{"compound": "ZrTiO4", "space_group": "I-4m2", "system": "(100) surface, 7.8 Å film", "method": "HSE", "calculated smallest direct gap [eV]": 4.929, "experiment": "bulk ZrTiO4 (alloy, Pbcn): band gap = 3.65 eV (diffuse reflectance at room temperature)"}
{"compound": "ordered MoS0.5Se1.5", "space_group": "#31", "method": "GLLB-SC", "calculated smallest direct gap [eV]": 1.475}
{"compound": "ZnTe (110)", "space_group": "#216", "system": "13.1-Å-thick slab", "method": "HSEsol", "calculated smallest direct gap [eV]": 2.328, "experiment": "bulk ZnTe (F-43m): band gap = 2.2 eV (approximate)"}
{"compound": "MgZnSe2", "space_group": "R3m", "method": "HSE06@PBE", "calculated smallest direct gap [eV]": 2.804}
{"compound": "BiSb (11-20)", "space_group": "#160", "system": "11.2-Å-thick slab", "method": "GGA-PBE", "calculated smallest direct gap [eV]": 0.306}
{"compound": "Hf2TiS3Se3", "space_group": "Cm", "system": "sheet, 2 layers", "method": "GLLB-SC", "calculated smallest direct gap [eV]": 0.808}
{"compound": "ordered Na2Zn0.5Cd0.5S2", "space_group": "#23", "method": "HSE06@PBE", "calculated smallest direct gap [eV]": 3.055}
{"compound": "Si5C (100)", "space_group": "#44", "system": "3.5-Å-thick slab", "method": "WC", "calculated smallest direct gap [eV]": 1.368}
{"compound": "monoclinic NaOH (010)", "system": "6.7-Å-thick slab", "method": "HSE06@PBE", "calculated smallest direct gap [eV]": 4.398}
{"compound": "SnGe2SeTe2", "space_group": "#8", "method": "PW91", "calculated smallest direct gap [eV]": 0.438}
{"compound": "RbInTe2", "system": "(101) film, about 8 Å thick, with K for the outermost Rb", "method": "HSEsol", "calculated smallest direct gap [eV]": 2.197}
{"compound": "LiGaSe2", "space_group": "I-42d", "system": "(110) surface, 10.4 Å film", "method": "HSE06@PBE", "calculated smallest direct gap [eV]": 3.320, "experiment": "bulk LiGaSe2 (I-42d): band gap = 3.3 eV (powder, diffuse reflectance)"}
{"compound": "BiSb3S3Te3", "space_group": "#8", "method": "GLLB-SC", "calculated smallest direct gap [eV]": 0.652}
{"compound": "ordered PbS0.5Se0.5", "space_group": "#12", "method": "HSE06@PBE", "calculated smallest direct gap [eV]": 0.481, "experiment": "PbS0.5Se0.5 (alloy, Fm-3m): band gap = 0.33 eV (300 K)"}
{"compound": "ordered In0.5Al0.5N", "space_group": "#156", "method": "PBEsol+D3", "calculated smallest direct gap [eV]": 0.943, "experiment": "In0.5Al0.5N (alloy, wurtzite, P63mc): optical gap = 2.56 eV (film, sputtered on sapphire, degenerate n-type 10^20-10^21 cm-3, Burstein-Moss shifted)"}
{"compound": "SnSiO4", "space_group": "I41/amd", "system": "(110) surface, 9.3 Å film", "method": "LDA", "calculated smallest direct gap [eV]": 1.506}